TaVNb2O10 [#1]
functional: DFT-r2SCAN
theoretical band gap: 1.89 eV

TlGaTe2 [P-6m2]
functional: PBE+D3(BJ)
theoretical band gap: 0.00 eV
lab value: TlGaTe2 (I4/mcm): band gap = 0.84 eV (thermal gap from electrical transport)